First-principles data

crystal; symmetry; system; observed; functional; remark; result
ScYAlN3; No. 164; -; -; DFT-r2SCAN; -; atomic volume 11.4 Å³ per atom
TiNiCuAl; No. 187; -; -; r2SCAN+SOC; -; atomic volume 13.5 Å³ per atom
TaV2Si6; C222; -; -; optB88-vdW; -; atomic volume 13.6 Å³ per atom
cubic Laves phase Be2Cu; -; -; -; SCAN; -; density of electronic states g(E) within roughly 0.2 eV on either side of the Fermi level 0.142 states/eV per atom
moganite (SiO2); C2/c; +3% biaxial strain in the (100) plane; unstrained SiO2 (C2/c): volume 12.67 Å³/atom (298 K, diffraction); TM; -; atomic volume 12.7 Å³ per atom
Zr2Cr3Ir; No. 166; on the lattice of Zr2V3Ir; -; DFT-HSE06; -; computed band gap 0.00 eV
Sc2GaAl2N5; No. 119; -; -; DFT-PBEsol; -; average electron effective mass 0.44 m_e
Mg2In2O5; No. 160; +3% uniaxial strain along [0001], other dimensions held; -; DD-r2SCANH; -; computed direct gap E_g,dir 4.275 eV
ScAlN2; No. 141; +1.5% biaxial strain in the (001) plane, other dimensions held; -; DFT-r2SCAN; -; "average nearest-neighbor distance 2.036 Å; shortest Al nearest-neighbour distance 1.981 Å; maximum first-shell bond length around aluminum 2.222 Å"
ScPd2Cu; P4/mmm; -; -; DFT-HSE06; -; formation enthalpy -0.85 eV atom⁻¹
CoNi3Ga4Ge4; I-42m; -3.6% uniaxial strain along [110], other dimensions held; -; DFT-r2SCAN; without LO-TO splitting; highest phonon wavenumber at q = 0 (without LO–TO splitting) 284 cm-1
Pb4CdSTe4; R-3m; +3% uniaxial strain along [1-100]; -; MACE-MPA-0 (machine-learned potential); -; lowest zone-center optical phonon frequency (negative if imaginary) -28.63 cm-1
Rb2N3I; No. 127; -; -; DFT-PBEsol; -; atomic volume 25.7 Å³ per atom
Sc3AlN4; No. 221; at 8 GPa; -; DFT-HSE06; -; computed band gap 1.38 eV
CrFe4Co; F-43m; -; -; r2SCAN+rVV10; -; formation enthalpy 0.35 eV atom⁻¹
In2Ga2AlSb5; R3m; -; -; DFT-PBEsol; -; "elastic modulus C44 22.32 GPa; ν (Hill average) 0.281; Vickers hardness (empirical model) 3.682 GPa; polycrystalline longitudinal elastic wave velocity v_l 3.860 km s⁻¹; polycrystalline transverse sound velocity 2.131 km s⁻¹; Debye temperature from elastic constants 224.9 K"